Simulation summary

PBE+D3(BJ) predicts that 2H-S2Sn (space group P-3m1) (-0.5% biaxial strain in the (0001) plane) has a perpendicular strain ε⊥ along the (0001) normal of 0.458 %.
PET-MAD-S 1.6 (machine-learned potential) predicts that beta-Li2O3Ti (space group C2/c) (+2% biaxial strain in the (100) plane, other dimensions held) has an E_strained − E_unstrained of 5.445 meV per atom and an average of the two in-plane principal stresses (tension taken as positive) of 4.716 GPa.
PBEsol predicts that ordered Hf0.25Ti0.75O2 (space group C222) has a cell parameter a of 5.412 angstrom, a cell length b of 9.852 angstrom, a c lattice constant of 5.419 angstrom, a crystal density of 5.173 g cm⁻³, a mean nearest-neighbour distance of 1.941 angstrom and a shortest bond length from Ti to its first coordination sphere of 1.912 angstrom.
r²SCAN gives a two-dimensional (2D) nanosheet of S4SnZr (+1.6% uniaxial strain in its plane, at right angles to a shortest lattice vector) (remark: without LO-TO splitting) a highest phonon wavenumber at q = 0 (without LO–TO splitting) of 349 1/cm.
PBEsol gives AlSSeTl (space group R3m) (+2.25% biaxial strain in the (0001) plane, other dimensions held) a mean nearest-neighbour distance of 2.704 angstrom, a shortest bond length from Se to its first coordination sphere of 2.587 angstrom and a maximum first-shell Se–neighbour separation r_max of 2.587 angstrom.
PBE0 predicts that PbTiO3 (space group Amm2) (+2% biaxial strain in the (001) plane) has a computed minimum vertical band gap of 4.358 eV.
MACE-MPA-0 (machine-learned potential) gives CoFeNiPt (space group Pmm2) an atomic volume of 13 Å³/atom.
PBEsol gives ordered In0.5Al0.5P (space group P-4m2) (+2.4% uniaxial strain along [001], other dimensions held) a static dielectric constant κ of 12.
PET-OMat-S (machine-learned potential) predicts that CaGa2As2 (space group P21/c) has an E_f of -0.5 eV per atom.
WC predicts that epsilon-OTi has an E_f of -2.8 eV per atom. Experiment gives OTi (phase not stated) a formation enthalpy of -542.7 kJ/mol (298.15 K).
LAK predicts that Ag2CuNbO4 (space group P-6m2) (remark: doubtful: it includes the strain energy of another functional's geometry) has an E_f of -1.3 eV per atom.
PBEsol predicts that Cs2PtAuO6 (space group Fm-3m) (at 10 GPa) has a computed bandgap of 0.0 eV.
MACE-MPA-0+D3(BJ) (machine-learned potential) gives LaNb2O8Y (space group C2) (remark: without LO-TO splitting) a highest phonon wavenumber at q = 0 (without LO–TO splitting) of 775 1/cm.
SevenNet-0 (machine-learned potential) predicts that Co6TaW (space group P4/mmm) (-3.6% biaxial strain in the (001) plane) has an E_strained − E_unstrained of 28.52 meV per atom and an average of the two in-plane principal stresses (tension taken as positive) of -12.03 GPa.
WC predicts that WMo (space group Ama2) (+2.4% uniaxial strain along [010]) has a computed bandgap of 0.0 eV.
PBE predicts that Pb5SSeTe3 (space group I4mm) (-1.6% uniaxial strain along [001]) has an E_strained − E_unstrained of 2.139 meV per atom and an axial stress under uniaxial loading (tensile positive) of -1.478 GPa.
AM05 predicts that AlMoN2 (space group P63/mmc) has an atomic volume of 9 Å³/atom.
PBEsol predicts that Mn3NRh (space group Pm-3m) (+1.2% biaxial strain in the (001) plane) (remark: doubtful) has a density of states within about 0.2 eV of the Fermi energy of 1.311 states/eV per atom, an E_strained − E_unstrained of 5.925 meV per atom and an average of the two in-plane principal stresses (tension taken as positive) of 7.849 GPa.
PET-OMat-S (machine-learned potential) predicts that S4Se4Sn3Ti (space group C2/m) has an atomic volume of 25 Å³/atom.
WC predicts that a two-dimensional (2D) nanosheet of Bi2FeSe4 (+6% biaxial strain in its plane) has a work function φ of 5.1 eV.
PBE+D3(BJ) predicts that Bi3SbSeTe5 (space group Pm) (-2.4% uniaxial strain along [100]) (remark: doubtful: the gap is so narrow that the bands may be inverted) has a hole conductivity effective mass (directional harmonic mean) of 0.096 m₀.
PBE gives Mn2FeNi (space group P4/mmm) a net spin moment of 1.9 μ_B/atom.
LAK gives FeHf2LiO6 (space group Amm2) (remark: not the ground state) a largest local spin magnetic moment μ_spin of 4.071 μ_B.
WC gives CdMn5Se6 (space group C2/m) (remark: not the ground state) a computed bandgap of 0.0 eV.
PBE gives Cr2F5 (space group C2/c) (-0.75% uniaxial strain along [010]) a cell parameter a of 8.064 angstrom, a cell length b of 7.461 angstrom, a c lattice constant of 7.215 angstrom, a crystal density of 3.563 g cm⁻³, a mean nearest-neighbour distance of 1.937 angstrom and a shortest bond length from Cr to its first coordination sphere of 1.917 angstrom. In the lab, Cr2F5 (C2/c) shows a = 7.753, b = 7.523, c = 7.448 Å (2 K, neutron powder diffraction, on the paper's own axes).
r²SCAN predicts that GeN2OTi (space group Cm) (+1.5% shear strain between [001] and [010]) has a computed bandgap of 2.5 eV.
PBEsol predicts that GaSb (space group I-4m2) (at 0.5 GPa) has a computed bandgap of 0.0 eV. When GaSb (zincblende, F-43m) at ambient pressure is measured, the band gap is 0.73 eV (300 K).
PBE gives HfMo2N4Zr (space group Pmm2) a density of states within about 0.2 eV of the Fermi energy of 0.311 states/eV per atom.
optB88-vdW gives ordered GeS0.5Se0.5 (space group R-3m) an atomic volume of 22 Å³/atom.
SevenNet-0 (machine-learned potential) gives N6Nb5Ta (space group P-6m2) (at 20 GPa) an atomic volume of 10 Å³/atom.
PET-OMAD-S+D3(BJ) (machine-learned potential) gives Ag2TaNbO6 (space group R3) an atomic volume of 12 Å³/atom.
r²SCAN gives ordered Sn0.5Si0.5O2 (space group C2221) an E_f of -2.2 eV per atom.